Calculated properties

We ran WC on CsMg₂Cd₂As₃ in P4mm and found that its V/N is 27 A^3/atom. When GdNiBi₂ in P4/nmm is calculated with r²SCAN, the V/N is 24 A^3/atom. When Sc3VO6 in R3 is calculated with r²SCAN, the V/N is 11 A^3/atom. We ran r²SCAN on Pd₃Pt₂Ni₃ in R3m (at a pressure of 12 GPa) and found that its V/N is 13 A^3/atom. We ran GGA-PBEsol on AgIn₅ in Cmmm and found that its V/N is 24 A^3/atom. When IFCl₂ in P1̄ is calculated with HSE06+D3(BJ), the V/N is 26 A^3/atom. We ran GGA-PBEsol on VGe2 in I4/mmm and found that its V/N is 14 A^3/atom. We ran rVV10 on C₈H₇NO₂ in P2₁ and found that its V/N is 9 A^3/atom. In the lab, it shows a volume of 9.86 Å³/atom (110 K, diffraction). When 4Hb-tantalum(IV) selenide in P6₃/mmc (-1.6% strain applied along the [112̄0] axis) is calculated with rev-vdW-DF2, the V/N is 21 A^3/atom. When unstrained TaSe2 (P63/mmc) is measured, the volume is 21.67 Å³/atom (diffraction). We ran r²SCAN on Mg₂Zn₄Se₅Te in Cm and found that its V/N is 25 A^3/atom. When Fe₄SiGe₃ in Cm (without spin polarization) is calculated with GGA-PBEsol, the V/N is 13 A^3/atom. We ran r²SCAN on Mg₄Nb₂Se₉ in P6₃/m and found that its V/N is 24 A^3/atom. We ran GGA-PBEsol on BaCeCo₂O₆ in P4/mmm and found that its V/N is 11 A^3/atom. When TiMnIrRu in P-43m is calculated with GGA-PBEsol, the V/N is 14 A^3/atom. We ran MEAM (force field) on CoNi₅ in C2/m ((001)-plane biaxial strain: -2%) and found that its V/N is 11 A^3/atom. When Si₆H₂₂N₂O₆P₂ in P2₁/c is calculated with rVV10, the V/N is 12 A^3/atom.